{"compound": "PtRu3", "space_group": "Pmm2", "system": "uniaxial strain ε = +1.6% along [010]", "method": "PBEsol", "computed band gap [eV]": 0.00}
{"compound": "NbHf7C4", "space_group": "R3m", "method": "PBE", "enthalpy of formation [eV/atom]": -0.68}
{"compound": "In4Cu", "space_group": "I4/mmm", "method": "PET-OMat-S (machine-learned potential)", "remark": "doubtful: it relaxed to a cell whose proportions differ from the given one's by over 8%", "enthalpy of formation [eV/atom]": 0.05}
{"compound": "AlGaIn2Se6", "space_group": "R3", "method": "PBE", "enthalpy of formation [eV/atom]": -0.51}
{"compound": "carbon dioxide", "space_group": "P42/mnm", "method": "PBEsol", "remark": "without LO-TO splitting", "top zone-centre optical mode [1/cm]": 1148, "measured": "CO2 (alpha-CO2 (cubic), Pa-3): highest zone-centre phonon = 2344 cm⁻¹ (film, 65 K, infrared transmission spectroscopy)"}
{"compound": "GaInPt", "space_group": "F-43m", "method": "LDA", "electronic density of states near the Fermi level (within about 0.2 eV) [states/eV per atom]": 0.381, "average electron speed at the Fermi level [10⁵ m/s]": 10.84}
{"compound": "Si2GeSn", "space_group": "R3m", "system": "(0001) plane strained biaxially by -2.4%", "method": "MACE-MPA-0 (machine-learned potential)", "E_strained − E_unstrained [meV/atom]": 11.55, "average of the two in-plane principal stresses (tension taken as positive) [GPa]": -3.190}
{"compound": "orthorhombic germanium(II) selenide", "system": "uniaxial strain ε = -3% along [001]", "method": "GW (G0W0@PBEsol)", "computed lowest direct bandgap [eV]": 0.956, "measured": "unstrained GeSe (orthorhombic layered, Pnma): smallest direct gap = 1.21 eV (300 K, photoreflectance)"}
{"compound": "NiFe2NO", "space_group": "I4mm", "system": "(100) plane strained biaxially by -1.6%", "method": "PBE", "electronic density of states near the Fermi level (within about 0.2 eV) [states/eV per atom]": 0.860, "spin polarization near the Fermi level [%]": -54.52, "maximum atom-resolved spin moment [μ_B]": 3.429, "E_strained − E_unstrained [meV/atom]": 5.189, "average of the two in-plane principal stresses (tension taken as positive) [GPa]": -4.825}
{"compound": "SnSi4Ge5", "space_group": "I-4m2", "system": "+1.5% biaxial strain in the (001) plane", "method": "PET-OMAD-S (machine-learned potential)", "average volume per atom [Å³ per atom]": 22.9}
{"compound": "SiGe9", "space_group": "Imm2", "system": "(100) plane strained biaxially by -1%", "method": "SevenNet-l3i5 (machine-learned potential)", "average volume per atom [Å³ per atom]": 23.1}
{"compound": "Sn2GeSe6", "system": "atomically thin sheet, +6% in-plane biaxial strain", "method": "LDA", "harmonic mean of the directional hole effective masses [m0]": 0.377, "E_strained − E_unstrained [meV/atom]": 68.81, "average in-plane stress σ2D (+ tensile, − compressive) [N/m]": 4.092}
{"compound": "2H-metallic silver", "method": "revPBE+D3(BJ)", "remark": "without LO-TO splitting", "top zone-centre optical mode [1/cm]": 198}
{"compound": "Pb2CoMnLa2", "space_group": "P-4m2", "method": "r²SCAN", "density of states at the Fermi level [states/eV per atom]": 0.681, "spin polarization near the Fermi level [%]": -55.16, "maximum atom-resolved spin moment [μ_B]": 4.114}
{"compound": "Os2KS6", "space_group": "Fd-3m", "method": "r²SCAN", "a-axis lattice constant [Å]": 11.96, "mass per unit volume [g/cc]": 4.754, "mean nearest-neighbour distance [Å]": 2.459, "minimum first-shell coordination distance d_min of K [Å]": 3.508, "maximum distance from K to its first-shell neighbors [Å]": 3.508}
{"compound": "Ga4InAlP4As2", "space_group": "Cm", "system": "(100) plane strained biaxially by -1%", "method": "PBEsol", "a-axis lattice constant [Å]": 6.863, "unit-cell parameter b [Å]": 11.74, "lattice parameter c [Å]": 6.773, "mass per unit volume [g/cc]": 4.482, "mean nearest-neighbour distance [Å]": 2.373, "minimum first-shell coordination distance d_min of Al [Å]": 2.376}
{"compound": "SiGe7", "space_group": "P-43m", "system": "(001) plane strained biaxially by -1.5%", "method": "B3PW91", "remark": "doubtful: the step to a band edge, which was taken from another method's bands, may not hold here", "computed band gap [eV]": 1.07}
{"compound": "Ge2SbAlSe5", "space_group": "P3m1", "system": "(0001) plane strained biaxially by +0.8%", "method": "rev-vdW-DF2", "a-axis lattice constant [Å]": 3.941, "lattice parameter c [Å]": 15.77, "mass per unit volume [g/cc]": 5.391, "mean nearest-neighbour distance [Å]": 2.721, "minimum first-shell coordination distance d_min of Ge [Å]": 2.754, "maximum distance from Ge to its first-shell neighbors [Å]": 2.868}
{"compound": "pyrite-type MgTe2", "space_group": "Pa-3", "method": "PBEsol", "frequency of the lowest Γ-point optical mode (negative values denote imaginary frequencies) [1/cm]": 52.87, "signed birefringence (nε − nω)": 0.000}
{"compound": "Zn3Mg2O5", "space_group": "Imm2", "system": "uniaxial strain ε = -2% along [100]", "method": "PBEsol", "average volume per atom [Å³ per atom]": 11.8}
{"compound": "Al3Cu2Ir", "space_group": "Fmm2", "system": "at 6 GPa", "method": "r²SCAN", "maximum distance from Cu to its first-shell neighbors [Å]": 2.702, "volume strain εV [%]": -3.532}
{"compound": "indium monoantimonide", "method": "PET-OMAD-S (machine-learned potential)", "empirically predicted hardness HV [GPa]": 3.538, "polycrystalline longitudinal elastic wave velocity vl [km/s]": 3.751, "transverse acoustic velocity vT in polycrystalline form [km/s]": 2.031, "Debye temperature from elastic constants [K]": 207.1, "measured": "microindentation hardness = 220 kgf/mm², longitudinal speed of sound = 3.4 km/s, transverse speed of sound = 1.91 km/s (293 K), Debye temperature = 207 K"}
{"compound": "cubic strontium nickel molybdate", "system": "(001) plane strained biaxially by -1%", "method": "PBEsol", "magnetic moment [μB per atom]": 0.20}
{"compound": "V2O5", "system": "sheet, +2.4% uniaxial strain along a shortest lattice vector", "method": "PBE", "electron effective mass [m0]": 2.15}